Formula	Symmetry	System	Theory	Remark	Maximum zone-center phonon frequency (no LO-TO splitting) [cm-1]	measured
CeNi	Pm-3m	-	HSE06	without LO-TO splitting	96	-
Pd7Cu	Fmmm	-	PET-OMat-S (machine-learned potential)	without LO-TO splitting	213	-
CTe2	P42/mnm	pressurized to 2 GPa	vdW-DF3-opt1	without LO-TO splitting	1071	-
YSc2Al2N5	R3m	-	SevenNet-0 (machine-learned potential)	without LO-TO splitting	681	-
ordered Sc2P0.5As0.5Bi	P2/m	-	MACE-MPA-0 (machine-learned potential)	without LO-TO splitting	305	-
CaEu2Al6Ge6	P-31m	-	PET-OMat-S (machine-learned potential)	without LO-TO splitting	286	-
C4H6N2Se3	P21/c	-	PET-MAD-S 1.6+D3(BJ) (machine-learned potential)	without LO-TO splitting	3164	-
Hf4Co	Ibam	-	MACE-MPA-0 (machine-learned potential)	without LO-TO splitting	188	-
MnCo2Ni	I-4m2	-	PET-OMat-S (machine-learned potential)	without LO-TO splitting	282	-
ordered ZnS0.75Te0.25	Pm	-	r2SCAN	without LO-TO splitting	321	-
Ta3W3Mo2	Cmm2	-	EAM (force field)	without LO-TO splitting	240	-
MoAu3	R-3m	-	HSE06	without LO-TO splitting	192	-
FePt2Ge	Fm-3m	-	SevenNet-0 (machine-learned potential)	without LO-TO splitting	158	-
CaSiN2	I-42d	-	PBEsol+D3(BJ)	without LO-TO splitting	914	-
FePt4Ni2Pd	Pm	-	EAM (force field)	without LO-TO splitting	251	-
ZrTa2W8	C2/m	-	PET-MAD-S 1.6 (machine-learned potential)	without LO-TO splitting	225	-
CrCo3Te4	P-43m	-	MACE-MPA-0 (machine-learned potential)	without LO-TO splitting	242	-
UCo2Ni2Pb	Imm2	-	MACE-MPA-0 (machine-learned potential)	without LO-TO splitting	245	-
wurtzite CdO	P63mc	+1% uniaxial strain along [11-20]	PBEsol	without LO-TO splitting	427	unstrained CdO (rocksalt, Fm-3m): highest zone-centre phonon = 262 cm⁻¹ (infrared measurements)
Zn2Ta3O8	C2/m	-	MACE-MPA-0 (machine-learned potential)	without LO-TO splitting	617	-
Ge3Pb3C4	R3m	-	SevenNet-l3i5 (machine-learned potential)	doubtful: it relaxed to a cell whose proportions differ from the given one's by over 8%; without LO-TO splitting	831	-
Nb15Cr	Cmmm	-	MACE-MPA-0 (machine-learned potential)	without LO-TO splitting	219	-
CuSbTe3	Cmc21	-	MACE-MPA-0 (machine-learned potential)	without LO-TO splitting	164	-
NbSi4C5	R3m	-	MACE-MPA-0 (machine-learned potential)	without LO-TO splitting	831	-
Ag2FeCuBi2O8	P-4	-	PBEsol	without LO-TO splitting	577	-
IrRh2Co2Pt3	Fmmm	-	MACE-MPA-0 (machine-learned potential)	without LO-TO splitting	231	-
In2Al4As3Bi3	P3m1	-	PBEsol	without LO-TO splitting	343	-
BaZnPb2	I4/mmm	-	PBEsol	without LO-TO splitting	126	-
CaGeS2O8	R-3m	-	MACE-MPA-0 (machine-learned potential)	without LO-TO splitting	1087	-
BaSrMg5Cd5	Pmmm	-	PET-OMat-S (machine-learned potential)	without LO-TO splitting	262	-
ordered Cd0.5Hg0.5Se0.25Te0.75	P3m1	-	Stillinger-Weber (force field)	without LO-TO splitting	204	-
Co2PdFe9	P4/mmm	-	SevenNet-0 (machine-learned potential)	without LO-TO splitting	279	-